First-principles data

According to DFT-r2SCAN, Ag3RuO4 (P-1) has a ΔE$_f$ of -0.56 eV/atom.

According to DFT-PBE, V2OSe2 (I4/mmm) has a ΔE$_f$ of -1.24 eV/atom.

At the DFT-r2SCAN level, rhombohedral CsNbCl$_6$ (R$\bar{3}$m) shows a ΔE$_f$ of -1.77 eV/atom.

At the DFT-r2SCAN level, tetragonal KCuCoS$_2$ (I$\bar{4}$m2) shows a ΔE$_f$ of -0.75 eV/atom.

According to vdW-DF-cx, moncheite (PtTe$_2$) has a ΔE$_f$ of -0.38 eV/atom. In the lab, PtTe2 (P-3m1) shows a formation enthalpy of -81 kJ/mol (powder, 298.15 K, calorimetry).

At the DFT-r2SCAN level, hexagonal KPtAs (P$\bar{6}$m2) shows a ΔE$_f$ of -0.52 eV/atom.

According to r2SCAN+rVV10, cubic CsRb$_3$AuI$_3$ (Pm$\bar{3}$m) has a ΔE$_f$ of -1.31 eV/atom.

At the DFT-r2SCAN level, Li4Ge (Pnma) shows a ΔE$_f$ of -0.32 eV/atom.

According to r2SCAN+U, RbFe(SeO3)(SeO4) (R-3m) has a ΔE$_f$ of -1.31 eV/atom.

According to DFT-PBE, BaSbF5 (P4/nmm) has a ΔE$_f$ of -3.01 eV/atom.

According to DFT-r2SCAN, SrNi (P63/mmc) has a ΔE$_f$ of -0.03 eV/atom.

According to DFT-PBEsol, hexagonal LuMn$_6$Ge$_4$Si$_2$ (P6/mmm) has a ΔE$_f$ of -0.41 eV/atom.